According to PBEsol, KNaAl2Te4 in I422 has an a of 8.316 Å, a cell length c of 6.843 Å, a volumetric mass density of 4.396 g/cm^3, a mean nearest-neighbour distance of 2.841 Å, a shortest center-to-vertex distance in the Te coordination polyhedron of 2.648 Å and a maximum distance from Te to its first-shell neighbors of 2.648 Å. According to r²SCAN, ordered Sn0.25Ge0.75Te in Cm (-1% biaxial strain parallel to (001)) has a maximum distance from Ge to its first-shell neighbors of 3.306 Å. According to r²SCAN, ordered CsCl0.5Br0.5 in P4/mmm (-1.5% biaxial strain parallel to (001)) has a volume per atom of 37.2 Å³ per atom. According to LDA, SnZr2WTe8 in P3m1 has a calculated band gap of 0.00 eV. According to PBEsol, rock-salt NaF in Fm-3m has a volume per atom of 12.5 Å³ per atom. In the lab, NaF (Fm-3m) shows a volume of 12.49 Å³/atom (341 K, diffraction). At the PBE level, ferrite (iron) (remark: doubtful) shows a Voigt–Reuss–Hill shear modulus of 72.12 GPa, a VRH-averaged elastic modulus E of 191.5 GPa, a stiffness matrix element C44 of 82.24 GPa, a Voigt-Reuss-Hill Poisson ratio ν_VRH of 0.328, a longitudinal sound speed in the polycrystalline material of 5.883 km s⁻¹ and a v_t (polycrystal) of 2.979 km s⁻¹. In the lab, it shows a shear modulus of 82.2 GPa (averaged from the elastic constants by Kröner's method, at room temperature, by resonant ultrasound spectroscopy, on a single crystal), a Young's modulus of 205 GPa (polycrystal, mean of compiled measurements), a C44 of 116 GPa (α (ferrite), single crystal), a Poisson's ratio of 0.28 (α, bcc), a longitudinal speed of sound of 5.85 km/s (polycrystal, 293 K) and a transverse speed of sound of 3220 m/s. At the r²SCAN level, AgCu2Ge in Pm shows a density of states within about 0.2 eV of the Fermi energy of 0.255 states/eV per atom. At the PBE0 level, HfZrTi2O8 in Pm shows a calculated band gap of 5.35 eV. At the MACE-MPA-0 (machine-learned potential) level, hexagonal close-packed palladium shows a volume per atom of 15.6 Å³ per atom. As measured, Pd (Fm-3m) has a volume of 14.71 Å³/atom (diffraction). According to PBEsol, Mg2GeSiN4 in Pc (shear strain of +4.5% between the [100] and [010] directions) has an orientationally averaged effective hole mass (harmonic average) of 1.689 mₑ, an E(ε) − E(0) of 5.439 meV/atom and a shearing stress of 3.448 GPa. According to TPSS, HfTaO4 in Cmmm (remark: doubtful: it includes the strain energy of another functional's geometry) has an E_f of -3.01 eV/atom. At the AM05 level, an isolated sheet of NbWS4 shows a work function φ of 5.96 eV. At the rev-vdW-DF2 level, MnNiP2S6 in C2 (-1.2% biaxial strain parallel to (001)) shows a largest local spin magnetic moment μ_spin of 4.034 Bohr magnetons, an E(ε) − E(0) of 2.873 meV/atom and an average in-plane stress (σ_xx + σ_yy)/2 (tensile > 0) of -1.934 GPa. According to LDA, CuSn7O8 in I4mm has a volume per atom of 16.5 Å³ per atom. At the PBE+D3 level, LuNaSSe in I41md (+0.5% uniaxial strain along [110]) shows a volume per atom of 22.4 Å³ per atom. According to PBEsol, barium chloride in Pnma has a volume per atom of 28.2 Å³ per atom. As measured, BaCl2 (Pnma) has a volume of 29.24 Å³/atom (diffraction). According to SevenNet-0 (machine-learned potential), MgHf2Ti in Pmm2 has a Voigt–Reuss–Hill shear modulus of 19.34 GPa and a VRH-averaged elastic modulus E of 54.00 GPa. At the HSE06@PBE level, yttrium tantalate in I-4m2 (+1.6% biaxial strain parallel to (001)) shows a calculated E_g^dir of 4.800 eV. In the lab, unstrained YTaO4 (C2/c) shows an optical gap of 5.0 eV (single crystal, absorption edge from Tauc plots of polarized transmittance). At the PBE+D3(BJ) level, Al4TeSeS2 in P3m1 (P3m1-ordered, unlike-pair fraction 0%) shows a volumetric mass density of 3.238 g/cm^3, a mean nearest-neighbour distance of 2.438 Å, an a of 3.724 Å and a cell length c of 32.33 Å. According to PBE+SOC, half-Heusler TiPtGe (+0.8% biaxial strain parallel to (001)) has an orientationally averaged effective hole mass (harmonic average) of 0.667 mₑ. According to PBEsol, Mg6ZnO7 in R-3m has an E_f of -2.57 eV/atom. According to SevenNet-0 (machine-learned potential), LiSbS2 in C2/c (uniaxially strained by -0.8% along [010]) has a volume per atom of 21.5 Å³ per atom. At the PBE+D3(BJ) level, ordered Ga2Se1.5Te1.5 in P2/m shows a ⟨d⟩ from the Ga site to its 6 NNs of 2.738 Å. According to LDA, ordered Ga0.5Al0.5 in R-3m has a density of states within about 0.2 eV of the Fermi energy of 0.401 states/eV per atom and a mean magnitude of the group velocity on the Fermi surface of 14.23 10⁵ m/s.